DFT-r2SCAN gives hexagonal Ta₂ZnC (space group P6₃/mmc) a ρ(300 K) of 38.7 μΩ-cm.
rev-vdW-DF2 gives tetragonal Zr₅Te₂ (space group I4/mmm) a heat of formation of -0.50 eV atom⁻¹.
r2SCAN, from the optical spectrum gives trigonal ZrTa₅C₃ (space group P31m) a Drude plasma frequency of 3.13 eV.
DFT-HSE06 gives orthorhombic AcTaO₄ (space group Cmc2₁) a calculated minimum direct band gap of 4.84 eV.
vdW-DF-cx predicts that orthorhombic CaZnSi₂ (space group Cmcm) has a magnetic moment of 0.00 μB per atom.
PBEsol, for the best-conducting or the mean polarisation gives tetragonal Ti₃O₄F₂ (space group P4/mmm) (wavelength: 633, thickness: 10) a lowest plasmon energy (best-conducting or mean polarization) of 2.28 eV.
DFT-r2SCAN gives Li2Pd (space group P6/mmm) a heat of formation of -0.34 eV atom⁻¹.
Boltzmann equation in r2SCAN predicts that rhombohedral thorium nitride fluoride (ThNF) (space group R3̄m) (temperature: 300) has a mean κ_lat at T = 300 K obtained by solving the phonon Boltzmann equation with r2SCAN force constants of 8.44 W/m·K.
DFT-HSE06 gives rhombohedral KAcO₂ (space group R3̄m) a calculated bandgap of 4.50 eV.
DFT-PBEsol predicts that tetragonal Ni₅Be₂H₂ (space group I4/mmm) has a ρ(300 K) of 5.8 μΩ-cm.
DFT-r2SCAN gives tetragonal Ca₂IBrF₂ (space group P4mm) a r2SCAN high-frequency relative permittivity of 3.36.
DFT-r2SCAN gives lanarkite (monobasic lead sulfate) a V/N of 15.7 Å3/atom. In experiments on Pb2O(SO4) (C2/m), the volume is 15.61 Å³/atom (diffraction).
r2SCAN+rVV10 gives rhombohedral K₄TeS₂ (space group R3̄m) (temperature: 300) a τ_4ph⁻¹/τ_tot⁻¹ for heat-carrying modes (r2SCAN-BTE, T = 300 K) of 14 % and a phonon mean free path at 50% cumulative lattice thermal conductivity at 300 K (BTE, r2SCAN) of 22.1 nm.
DFT-r2SCAN predicts that rhombohedral AuScO₂ (space group R3̄m) has a low-frequency dielectric constant of 13.6.
DFT-HSE06 gives tetragonal La₂ZnO₄ (space group I4/mmm) a magnetic moment of 0.00 μB per atom.
DFT-PBEsol gives monoclinic Ti(SeO₃)₂ (space group P2₁) a V/N of 14.0 Å3/atom. Experimentally, Ti(SeO3)2 (P21/c) has a volume of 13.75 Å³/atom (diffraction).
r2SCAN+D4 predicts that demicheleite-(I) (bismuth sulfoiodide) (space group Pnma) (window: 150 450) has a frequency of the most intense Raman mode in the 150–450 cm⁻¹ range of 294 cm-1, a differential Raman cross-section per unit volume of the most intense peak between 150 and 450 cm⁻¹ of 3841.2 10⁻⁹ per cm and steradian, a total Raman scattering efficiency in the 150–450 cm⁻¹ range (excluding LO modes) of 7648.7 10⁻⁹ per cm and steradian, an area fraction of the most intense Raman band in the 150–450 cm⁻¹ range among all bands above 50 cm⁻¹ (excluding longitudinal modes) of 21 % and a highest Γ-point phonon frequency without LO–TO splitting of 295 cm-1.
a symmetry test for piezoelectricity gives orthorhombic dilithium hydrogen phosphate (Li₂HPO₄) (space group Pnma) an abs(d_33) of 0.0 pC/N, a maximum thickness-mode coupling k_t² for longitudinal bulk acoustic waves of 0.0 %, a maximum longitudinal piezoelectric coefficient d_33 of 0.0 pC/N, a maximum longitudinal piezoelectric stress coefficient of 0.00 C/m2, a largest transverse piezoelectric stress coefficient e31,f of a film clamped in plane of 0.00 C/m2 and a g_33,max of 0 mV m/N.
DFT-r2SCAN predicts that tetragonal Pd₂PbBi₂ (space group I4/mmm) has a current spin polarization (I_maj − I_min)/(I_maj + I_min) of 0.0 %, a ħω_p (minimum over directions) of 5.18 eV, a largest plasma energy ħω_p along any direction of 6.15 eV, a resistivity scaling figure of merit ρ_0 × λ of 12.8 10⁻¹⁶ Ω m², a ρ_0λ along the optimal transport axis of 11.9 10⁻¹⁶ Ω m² and a product of bulk resistivity and mean free path along the least favourable axis of 15.3 10⁻¹⁶ Ω m².
DFT-r2SCAN gives orthorhombic Na₂CdSiO₄ (space group Pmn2₁) a low-frequency dielectric constant of 5.8.
DFT-PBE predicts that orthorhombic cadmium hafnate (CdHfO₃) (space group Cmcm) has a heat of formation of -2.37 eV atom⁻¹.
r2SCAN+rVV10 predicts that K2Li2Be3F10 (space group P21212) has a calculated density of 2.03 g/cm3, a decomposition energy (negative if stable) of 49 meV/atom and a cohesive energy of the solid of 4.85 eV atom⁻¹.
DFT-r2SCAN predicts that trigonal MgAs₂O₆ (space group P3̄1m) has a r2SCAN high-frequency relative permittivity of 3.45.
DFT-r2SCAN gives rhombohedral InSb₂Te (space group R3̄m) a heat of formation of -0.22 eV atom⁻¹.
HSE06 with spin-orbit coupling gives KHgSb (space group P63/mmc) a SOC-included electronic gap at the HSE06 level of 0.25 eV and a topological gap (HSE06) of 0.25 eV.
r2SCAN+rVV10 predicts that cubic ZrRuTe (space group F4̄3m) has an effective hole mass m_h* along the direction of largest mass of 0.75 m_0, an energy separation to the next band at the valence band maximum of 0.00 eV, a smallest splitting between the lowest and next conduction bands near the conduction band minimum of 0.47 eV, a closest approach in energy of the top valence band to the next lower band around the VBM of 0.00 eV and a complexity factor N_v*K* for electrons of 2.6.
DFT-r2SCAN gives trigonal LaZrTaO₆ (space group P321) a heat of formation of -3.57 eV atom⁻¹.
DFT-r2SCAN gives Pb3TiO6 (space group P4bm) a low-frequency dielectric constant of 44.4.
DFT-r2SCAN gives orthorhombic tin selenide (SnSe) (space group Pmn2₁) a calculated density of 5.63 g/cm3, a decomposition energy (negative if stable) of 13 meV/atom and a cohesive energy of the solid of 3.34 eV atom⁻¹. Measurements on SnSe (Pnma) find a cohesive energy of 619 kJ/mol (heats of formation). Measurements on SnSe (orthorhombic distorted rock salt, Pnma) find a density of 6.18 g/cm³ (300 K).
r2SCAN+rVV10 predicts that orthorhombic NaCa₂ScO₄ (space group Cmmm) has a heat of formation of -3.21 eV atom⁻¹.
DFT-r2SCAN gives orthorhombic CaNiIn₄ (space group Cmcm) a magnetic moment of 0.00 μB per atom.
PBEsol, Reuss's bound at 300 K gives orthorhombic ScB₂C₂ (space group Pbcn) a B_R (300 K, PBEsol) of 174.2 GPa.